Calculated properties

HSE run on α-lithium gallate (No. 166) finished: volume = 8.8 Å³ per atom [experiment: LiGaO2 (Pna21): volume 10.75 Å³/atom (diffraction)]
r2SCAN+U run on O7Sc2Ti2 (No. 227) finished: volume = 10.7 Å³ per atom
DD-RSH-CAM with spin-orbit coupling run on Ba3La4O9 (Cc) finished: calculated difference between the lowest direct and fundamental band gaps (E_dir − Eg) in DD-RSH-CAM = 0.00 eV
DD-r2SCANH with spin-orbit coupling run on Al2B8Ba4Cl3NaO18 (No. 102) finished: offset of the lowest direct gap above the band gap computed with DD-r²SCANH = 0.00 eV
G0W0 from r2SCAN, before the exciton run on NaLuS2 (sodium lutetium sulfide) (No. 166) finished: calculated G₀W₀ quasiparticle gap (excitonic effects neglected) = 4.01 eV
r2SCAN+rVV10 run on N2UZr (No. 166) finished: specific surface energy of the easiest face in its most favourable termination = 1.89 J m⁻², WF of the most easily formed facet in its most stable termination = 2.48 eV
r²SCAN run on orthorhombic perovskite O3SrU finished: enthalpy of formation = -3.42 eV/atom [experiment: formation enthalpy -1672.6 kJ/mol (298.15 K)]
r²SCAN run on Ho2Nb3Si4 (No. 14) finished: bulk elastic modulus = 150 GPa
r²SCAN run on In5S7Tl (No. 11) finished: D_calc = 5.41 g/cc, energy relative to competing phases = -6 meV/atom, E_coh per atom = 3.41 eV/atom
r²SCAN run on Rh3Cu2 (R-3m) finished: enthalpy of formation = 0.05 eV/atom
HSE run on NbO8Se2Y (No. 64) finished: calculated bandgap energy = 3.83 eV
r2SCAN+rVV10 run on Lu5In3 (P63/mcm) finished: magnetic moment = 0.00 μ_B/atom
LDA run on AsSSc2 (No. 166) finished: enthalpy of formation = -1.80 eV/atom
r2SCAN+U run on Zn3CoFe8O16 (R3m) finished: bulk elastic modulus = 185 GPa
r²SCAN run on Ba3Ga2O6 (C2/c), neutral O vacancy finished: net magnetic moment of the vacancy supercell relative to the pristine supercell = 0.00 μ_B
r²SCAN run on (02-21)-oriented Ru4SiTi3 surface (No. 166) finished: surface formation energy = 3.02 J m⁻²
r²SCAN run on (01-12)-oriented O2Pb3Sr9 surface (No. 164) finished: surface formation energy = 0.55 J m⁻²
r²SCAN run on N3Sc3Zr (No. 217), neutral nitrogen-site vacancy finished: net magnetic moment of the vacancy supercell relative to the pristine supercell = 0.00 μ_B
r²SCAN run on TiIr3Al2 (P4/mmm) finished: volume = 13.9 Å³ per atom
r2SCAN+rVV10 run on Bi3In3Se8 (No. 166) finished: G = 9 GPa, Young modulus = 25 GPa
r²SCAN run on CaGeO5Zr (No. 2) finished: volume = 13.3 Å³ per atom
HSE run on Ag2BiCuSe4 (No. 121) finished: calculated bandgap energy = 0.00 eV
r²SCAN run on Ni5Pt (No. 65) finished: max. atomic moment = 0.88 μ_B, volume magnetization μ0M = 0.72 T, Fermi-level spin polarization magnitude = 75 %, E(lowest non-FM order) − E(FM) = 74 meV per magnetic atom
r2SCAN+rVV10 run on PdSe16W7 (No. 1) finished: bulk elastic modulus = 47 GPa